Simulation summary

At the GGA-PBEsol level, BaFePtP2 (F222) (-3% uniaxial strain along [110]) shows a total magnetic moment per atom of 0.0 μ_B/atom.
According to r²SCAN, Ni₄CoAl₅ (P4/mmm) has a bulk elastic modulus of 181 GPa.
According to GGA-PBEsol, Zn2La3YO8 (Amm2) has a strong-absorption onset (α = 10 μm⁻¹) of 4.400 eV, a power reflection coefficient at 589 nm of 16.92 %, a refractive index at 589 nm of 2.398, an extinction coefficient at 589 nm of 0.000, a refractive index at 193 nm of 2.692 and an extinction coefficient at 193 nm of 1.252.
According to GGA-PBEsol, Zr₂P₂Te (Immm) has a heat of formation of -0.9 eV/atom.
According to HSE, vacancy-ordered double perovskite Cs₂TeBr₆ (+1.5% [001] uniaxial strain) has a crystal density of 4.088 g/cm3, an average nearest-neighbour interatomic distance of 2.981 Å, a distance from bromine to the closest atom in its first coordination shell of 2.703 Å and a longest center-to-vertex distance in the Br coordination polyhedron of 2.707 Å.
At the MEAM (force field) level, MnFe₅Co₂ (I4/mmm) shows a volume of 12 Å³/atom.
At the PET-MAD-S 1.6 (machine-learned potential) level, Sc₆As₄TeS (C2/m) shows a volume of 21 Å³/atom.
According to AM05, MgTiO₃ (Cmcm) has an electron effective mass of 1.12 m_e.
According to EAM (force field), Pt (R3̄m) has a bulk elastic modulus of 268 GPa. When Pt (phase not stated) is measured, the bulk modulus is 278 GPa (measurement temperature between 1 and 300 K).
At the PET-OMAD-S (machine-learned potential) level, Sc₅SeS₄ (Immm) (-1.5% axial strain along [100] at fixed cross-section) shows a strain energy Es of 2.131 meV atom⁻¹ and an axial stress under uniaxial loading (tensile positive) of -2.625 GPa.
According to GGA-PBEsol, Ti₆MoFe (I4/mmm) (+2.25% [001] uniaxial strain) has a mean density of states in a window of roughly ±0.2 eV centred on EF of 1.377 states/eV per atom, a strain energy Es of 2.782 meV atom⁻¹ and an axial stress under uniaxial loading (tensile positive) of 2.938 GPa.
According to r²SCAN, Gd₂B₃C₂ (Cmmm) (+0.75% [001] uniaxial strain) has a total magnetic moment per atom of 2.1 μ_B/atom.
According to DFT-LDA, GeSnC (I4₁md) (remark: doubtful: it relaxed to a cell whose proportions differ from the given one's by over 8%) has a mean density of states in a window of roughly ±0.2 eV centred on EF of 0.288 states/eV per atom.
At the r²SCAN level, TiMoTaC3 (P3m1) (at 8 GPa) shows a volume of 10 Å³/atom.
At the GGA-PBEsol level, RuCo₆Ni (P4/mmm) shows a lowest optical phonon frequency at Γ (imaginary shown as negative) of 156.6 cm^-1.
At the r²SCAN level, CaCoNiSi2 (I-4) shows a total magnetic moment per atom of 0.1 μ_B/atom.
At the GGA-PBEsol level, Mg₂Sn₂PAs₃ (Pm) shows an energy per atom referenced to the C2 atomic arrangement of 31.74 meV atom⁻¹.
According to HSE06+D3, CO2 (P42/mnm) (at 3 GPa) has a volume of 12 Å³/atom. In experiments on CO2 (Pa-3) at ambient pressure, the volume is 14.82 Å³/atom (150 K, diffraction).
According to r²SCAN, Sc₂Hf₂Pd₉Pt₃ (Fmm2) has a heat of formation of -1.0 eV/atom.
According to HSE06+D3, C₄Br₄S₃ (P1̄) (+1.5% (010) biaxial strain, out-of-plane dimension fixed) (remark: doubtful) has an electron effective mass of 1.98 m_e.
At the PET-MAD-S 1.6 (machine-learned potential) level, Na₂MgHgF₆ (R3) (R3 chemical order, 77% hetero-pairs) shows an elastic modulus C44 of 24.30 GPa, a largest normal-mode wavenumber at the simulation cell's Brillouin-zone center of 520.8 cm^-1, an E − E(R3 order, 100% unlike pairs) of -4.547 meV atom⁻¹, a Poisson's ratio νH in the Hill approximation of 0.342, a speed of sound (longitudinal, polycrystalline) of 4.367 km s⁻¹ and a polycrystalline shear wave velocity of 2.139 km s⁻¹.
According to SCAN, thortveitite-type In₂Si₂O₇ (-4.5% (010) biaxial strain, out-of-plane dimension fixed) has a theoretical minimum direct band gap of 4.163 eV.
At the PET-OMat-S (machine-learned potential) level, Pt₃Ni₅ (I4̄m2) shows a volume of 13 Å³/atom.
At the rev-vdW-DF2 level, HfPt₂Se₆ (C2/m) shows a theoretical minimum direct band gap of 0.647 eV.